rock-salt RbI (Fm-3m): theory against experiment

Static dielectric constant. In the lab it is 4.9 (single crystal, 293 K, at 1 kHz), 4.91 (NaCl type) and 4.81 (NaCl type). Calculations give 4.73 with r2SCAN+D4, 4.6 with HSE06+D3, 5.732 with DFT (PBE), 5.313 with DFT (PBEsol), 4.77 with r2SCAN0, 5.38 with hybrid DFT (HSE06), 5.11 with revPBE+D3, 6.2 with BLYP, 4.911 with DFT (LDA), 4.56 with r2SCAN and r2SCAN+rVV10, 4.64 with r2SCAN+D3, 4.832 with DFT (r2SCAN), 5.36 with PBE0 and 5.07 with HSEsol.

Longitudinal speed of sound. Measurements give 2.245 km/s (298 K), 2.25 km/s (at 298 K), 2.24 km/s (B1, polycrystal) and 2.231 km/s (NaCl structure, polycrystal, derived from elastic constants and density, VRH average). Calculations give 2.37 km/s with vdW-DF2, 2.233 km/s with DFT (PBEsol), 2.37 km/s with optB88-vdW, 2.3 km/s with DFT (r2SCAN), 2.11 km/s with BLYP, 2.27 km/s with MS2, 2.172 km/s with DFT (PBE), 2.34 km/s with r2SCAN+D4, 2.16 km/s with revPBE+D3, 2.21 km/s with vdW-DF-cx, 2.11 km/s with AM05, 2.202 km/s with PET-OMAD-S (machine-learned potential), 2.04 km/s with RPBE and 2.425 km/s with DFT (LDA).

Electronic dielectric constant. Experiment gives 2.61 (low temperature), 2.6 (NaCl type, infrared reflectivity oscillator fit) and 2.58 (squared refractive index extrapolated from visible to infinite wavelength). Calculations give 2.509 with RPBE, 2.641 with DFT (r2SCAN), 2.72 with r2SCAN+rVV10, 2.59 with hybrid DFT (HSE06), 2.865 with DFT (PBEsol), 2.52 with B3LYP, 2.88 with r2SCAN with spin-orbit coupling, by independent particles and with the shift to HSE06's gap, on the r2SCAN+rVV10 structure, 3.04 with DFT (LDA), 2.71 with DFT (PBE), 2.59 with PBE0, 2.7 with HSEsol, 2.72 with revPBE+D3, 2.61 with r2SCAN+rVV10 with independent particles and G0W0's gap, on the r2SCAN+rVV10 structure and 2.57 with r2SCAN0.

C12. Measurements give 3.82 GPa (cubic, single crystal, 300 K), 3.77 GPa (cubic, single crystal, 300 K) and 3.4 GPa. Calculations give 3.2 GPa with hybrid DFT (HSE06), 3.2 GPa with DFT (PBE), 2.74 GPa with DFT (r2SCAN), 2.3 GPa with PBE+D3, 2.1 GPa with optB86b-vdW, 2.52 GPa with rSCAN, 3.1 GPa with PBE0, 2.92 GPa with DFT (PBEsol), 3.2 GPa with BLYP, 3.3 GPa with LAK, 3.18 GPa with DFT (LDA), 1.4 GPa with revPBE+D3, 3 GPa with HSEsol and 2.8 GPa with r2SCANh.

Formation energy. Experiment gives -328 kJ/mol, or -1.7 eV/atom (formation enthalpy, 298 K), -80.6 kcal/mol, or -1.75 eV/atom (formation enthalpy, single crystal, 298 K), -328.3 kJ/mol, or -1.701 eV/atom (formation enthalpy, rock-salt, 298 K) and -334 kJ/mol, or -1.73 eV/atom (formation enthalpy, cubic, 298 K). Calculations give -1.5 eV/atom with DFT (LDA), -1.649 eV/atom with hybrid DFT (HSE06), -1.668 eV/atom with PBE0, -1.624 eV/atom with vdW-DF2, -1.585 eV/atom with BEEF-vdW, -1.605 eV/atom with PET-OMAD-S (machine-learned potential), -1.823 eV/atom with PBE+D3(BJ), -1.743 eV/atom with PET-MAD (a learned potential that was trained on r2SCAN), at its own relaxed structure and not DFT's, -1.533 eV/atom with rev-vdW-DF2, -1.577 eV/atom with revTPSS, -1.591 eV/atom with optB88-vdW, -1.483 eV/atom with DFT (PBEsol), -1.728 eV/atom with DFT (r2SCAN) and -1.518 eV/atom with DFT (PBE).

Cohesive energy. In the lab it is 515 kJ/mol, or 2.67 eV per atom (heats of formation), 125.5 kcal/mol, or 2.721 eV per atom (298 K), 2.71 eV per atom (NaCl structure) and 2.7 eV per atom. Calculations give 2.86 eV/atom with AFQMC, on the r2SCAN+rVV10 structure, 2.73 eV/atom with DFT (r2SCAN), 2.56 eV/atom with DFT (PBE), 2.85 eV/atom with diffusion Monte Carlo, on the r2SCAN+rVV10 structure and 2.85 eV/atom with r2SCAN+rVV10.

Bulk modulus. Measurements give 11 GPa (300 K, from single-crystal elastic constants). Calculations give 11 GPa with DFT (r2SCAN), 13.2 GPa with HSE06+D3, 12 GPa with optB86b-vdW, 9.84 GPa with PBE0, 11.7 GPa with rev-vdW-DF2, 14.65 GPa with DFT (LDA), 7.55 GPa with PET-OMat, Reuss's bound at 300 K, on a structure that the potential relaxed and DFT didn't, 12.1 GPa with r2SCAN+D3, 11.07 GPa with DFT (PBEsol), 9.87 GPa with hybrid DFT (HSE06), 9.4 GPa with DFT (PBE), 11.7 GPa with r2SCAN+D4, 11 GPa with PET-OMAD-S (machine-learned potential) and 11.1 GPa with r2SCAN0.

TO phonon. In the lab it is 74.3 cm⁻¹ (rock-salt) and 74.32 cm⁻¹. Calculations give 81.1 cm⁻¹ with optB88-vdW, 67.5 cm⁻¹ with PBE0, 85.4 cm⁻¹ with DFT (LDA), 82.3 cm⁻¹ with LAK, 84.7 cm⁻¹ with HSE06+D3, 68.6 cm⁻¹ with PET-OMAD, harmonic, on a structure that the potential relaxed and DFT didn't, 76.5 cm⁻¹ with PBE+D3, 79 cm⁻¹ with rev-vdW-DF2, 82.1 cm⁻¹ with r2SCAN+rVV10, 74.8 cm⁻¹ with DFT (r2SCAN), 72.1 cm⁻¹ with MS2, 64.8 cm⁻¹ with DFT (PBE), 67.3 cm⁻¹ with hybrid DFT (HSE06) and 73.5 cm⁻¹ with DFT (PBEsol).

C11. Measurements give 25.85 GPa (rock salt, single crystal), 25.6 GPa (rock-salt, single crystal, 300 K) and 25.73 GPa (NaCl type, single crystal, 298 K). Calculations give 17.6 GPa with BLYP, 25.89 GPa with PET-OMAD-S (machine-learned potential), 31 GPa with rev-vdW-DF2, 27.6 GPa with DFT (r2SCAN), 23.2 GPa with PBE0, 34.3 GPa with rVV10, 23.2 GPa with hybrid DFT (HSE06), 27.36 GPa with DFT (PBEsol), 15.1 GPa with RPBE, 21.8 GPa with DFT (PBE), 29.5 GPa with PBE+D3, 37.7 GPa with DFT (LDA), 27.7 GPa with HSEsol and 15.3 GPa with revPBE.

Melting point. Experiment gives 913 K (NaCl structure). Calculations give 811.8 K with DFT (r2SCAN).